Within r²SCAN, V2Mn3Al intermetallic (Cmmm) (remark: doubtful) is found to have a density of states within about 0.2 eV of the Fermi energy of 0.341 states/eV per atom, a near-E_F spin polarization of 58.29 % and a maximum site-projected spin moment of 3.145 Bohr magnetons.
tungsten antimonide (WSb4) (C2/c) was studied in r²SCAN, where its density of states within about 0.2 eV of the Fermi energy equals 0.303 states/eV per atom.
TaSn2 intermetallic (P6422) was studied in r²SCAN+D3(BJ)-ATM, where its heat of formation equals 0.09 eV per atom.
Within MACE-MPA-0 (machine-learned potential), H-type La2Si2O7 (P-1) (-1.6% uniaxial strain along [010]) is found to have a strain energy per atom of 1.625 meV per atom and a uniaxial stress (+ tensile, − compressive) of -2.417 GPa.
Within PET-MAD-S 1.6 (machine-learned potential), Cs2PdF3I (Amm2) (remark: without LO-TO splitting) is found to have a highest-frequency Γ mode without LO–TO splitting of 489 cm^-1.
Within GGA-PBEsol, Cu2Ni3Sn2 intermetallic (C2/m) ((001) biaxial strain, ε = +0.75%) is found to have a mean atomic volume of 15.5 Å³/atom.
Within HSE, Cd5HgS4Se2 (P3m1) is found to have a computed band gap of 1.30 eV.
AlB5N5As (P-6m2) was studied in DFT-LDA, where its computed band gap equals 0.00 eV.
scandium chromium silicide (ScCr2Si2) (I4/mmm) (cell parameters taken from SmCr2Si2) was studied in GGA-PBEsol, where its computed band gap equals 0.00 eV.
Within GGA-PBEsol, ZrWO4 (I41/amd) is found to have a mass density of 9.143 g/cm3, a mean nearest-neighbor separation of 2.130 Å, a cell length a of 4.945 Å, a unit-cell edge length c of 10.07 Å and a mean bond length between the Zr site and its 8 nearest neighbours of 2.193 Å.
HgAlSbS (R3m) was studied in PET-OMat-S (machine-learned potential), where its Hill shear modulus equals 21.50 GPa, its Young's modulus E in the Hill approximation equals 55.35 GPa, its single-crystal elastic constant C11 equals 71.60 GPa, its single-crystal elastic constant C12 equals 26.64 GPa, its single-crystal elastic constant C13 equals 26.05 GPa and its single-crystal elastic constant C33 equals 91.23 GPa.
Within PET-OMat-S (machine-learned potential), bismuth tin selenide (Bi4SnSe4) (C2/m) is found to have a mean atomic volume of 33.2 Å³/atom.
Li3Au8 (C2/m) was studied in GGA-PBEsol, where its mean atomic volume equals 16.0 Å³/atom.
Within HSE, potassium tin arsenide (K2SnAs2) (Ibam) is found to have a mean atomic volume of 34.2 Å³/atom.
Within PET-OMAD-S+D3(BJ) (machine-learned potential), C5H7N11O6 (P-1) is found to have a mean atomic volume of 9.9 Å³/atom. In experiments on C5H7N11O6 (P-1), the volume is 9.97 Å³/atom (150 K, diffraction).
Within MS-PBEl, gadolinium titanium oxide (GdTiO3) (P63/mmc) is found to have a computed band gap of 0.00 eV.
CoRu7 intermetallic (Fm-3m) was studied in GGA-PBEsol, where its bulk elastic modulus equals 333 GPa.
Within HSE, silver bismuth selenide (Ag3BiSe4) (Pmn21) (remark: doubtful: it includes the strain energy of another functional's geometry) is found to have a heat of formation of -0.12 eV per atom.
Within revTPSS, Pt5Ge2Si3 (P2/m) (at 4.5 GPa) is found to have a density of states within about 0.2 eV of the Fermi energy of 0.364 states/eV per atom.
Nb2MnRu3 (P4/mmm) was studied in PET-OMat-S (machine-learned potential) (remark: not the ground state), where its wavenumber of the lowest-lying optical phonon at the Brillouin zone centre (negative if imaginary) equals 96.56 cm^-1.
Ga2Al4AsSb5 (P3m1) was studied in r²SCAN+D3(BJ), where its computed band gap equals 0.63 eV.
Within r²SCAN+D3(BJ)-ATM, Al3Mo2Cu intermetallic (P4/mmm) ((001) biaxial strain, ε = +1%) is found to have a density of states within about 0.2 eV of the Fermi energy of 0.509 states/eV per atom, a strain energy per atom of 2.515 meV per atom and a mean in-plane stress (negative in compression) of 2.604 GPa.
elemental sulfur (P3221) (pressure: 1 GPa) was studied in r²SCAN+D3(BJ), where its CBM effective mass equals 0.56 m_0.
Cd4Sn2S3Se3 (Cm) was studied in GGA-PBEsol, where its mean bond length between the Cd site and its 6 nearest neighbours equals 2.790 Å.
Rb2SBr4 (I4/mmm) (sheared by +4.5% between the [100] and [001] axes) was studied in HSE, where its CBM effective mass equals 0.70 m_0.
Within r²SCAN+rVV10, CuAsTe (Pbcn) is found to have a heat of formation of -0.04 eV per atom.
Within r²SCAN, In4N2PAs (P3m1) (remark: doubtful: the result may have an error that comes from the set-up or the analysis) is found to have a d_avg (In site to first-shell neighbours) of 2.301 Å.
Within GGA-PBEsol, calcium magnesium sulfide (CaMg2S3) (C2/m) is found to have a static k value of 14.9.
α-cristobalite germanium(IV) oxide (-1% [100] uniaxial strain) was studied in r²SCAN, where its computed band gap equals 4.08 eV. Experimentally, unstrained GeO2 (rutile, P42/mnm) has a band gap of 4.68 eV (10 K, optical absorption).
Within SevenNet-l3i5 (machine-learned potential), Rb2CdGe (Cmcm) is found to have a wavenumber of the lowest-lying optical phonon at the Brillouin zone centre (negative if imaginary) of 28.36 cm^-1.
UAl3 (Pm-3m) was studied in GGA-PBEsol (remark: not the ground state; without LO-TO splitting), where its highest-frequency Γ mode without LO–TO splitting equals 288 cm^-1.
Within DFT-LDA, Y3Sc3AsS5 (Cm) (remark: doubtful: it includes the strain energy of another functional's geometry) is found to have a heat of formation of -2.18 eV per atom.